C16H16N2O10Zn (P1): theory against experiment

### Volume
| source | value | notes |
|---|---|---|
| r²SCAN+rVV10 | 9.1 Å³/atom | calculated |
| lab | 9.56 Å³/atom | 293 K, diffraction |